formula  symmetry  experimental value  method  result
trigonal C<sub>8</sub>F<sub>15</sub>N<sub>3</sub>Si<sub>6</sub>  P3  -  r²SCAN+rVV10  ΔE<sub>f</sub> -2.21 eV/atom
monoclinic FeHMnO<sub>4</sub>  Pc  -  r²SCAN+rVV10  bulk modulus K 198 GPa
trigonal Cs<sub>2</sub>HfF<sub>6</sub> (cesium hexafluorohafnate)  P-3m1  volume 19.65 Å³/atom (diffraction)  HSEsol  average volume per atom 19.2 Å³/atom
cubic Be<sub>4</sub>MnPt  F-43m  -  r²SCAN  average volume per atom 9.8 Å³/atom
antiperovskite Rb3AuO  Pm-3m  -  HSE06  computed electronic band gap 0.99 eV
hexagonal CsLuO<sub>2</sub>  P6<sub>3</sub>/mmc  -  HSE06  ΔE<sub>f</sub> -2.66 eV/atom
CoAl2  Fm-3m  -  r²SCAN  average volume per atom 14.7 Å³/atom
rhombohedral F<sub>6</sub>FeTl  R-3  -  r²SCAN  ΔE<sub>f</sub> -2.29 eV/atom
triclinic BBeCN<sub>3</sub>  P1  -  r²SCAN  magnetic moment per atom 0.00 μ_B/atom
tetragonal BrCl<sub>4</sub>Cs<sub>2</sub>Mn  P4/mmm  -  r²SCAN+U+rVV10  average volume per atom 34.1 Å³/atom
orthorhombic Li<sub>11</sub>N<sub>5</sub>Sr<sub>2</sub>  Cmmm  -  HSE06  computed electronic band gap 1.83 eV
rhombohedral As<sub>2</sub>CsLu<sub>3</sub>Se<sub>2</sub>  R-3m  -  HSE06  computed E<sub>g</sub> (direct) 1.92 eV
cubic In<sub>3</sub>Th  Pm-3m  -  r²SCAN  magnetic moment per atom 0.00 μ_B/atom
monoclinic Cs<sub>2</sub>HfTe<sub>3</sub>  C2/c  -  PBE  ΔE<sub>f</sub> -1.04 eV/atom
monoclinic F<sub>6</sub>FeMn  P2<sub>1</sub>/c  -  PBE  magnetic moment per atom 0.12 μ_B/atom
orthorhombic CuLi<sub>5</sub>S<sub>3</sub>  Imm2  -  HSE06  ΔE<sub>f</sub> -1.27 eV/atom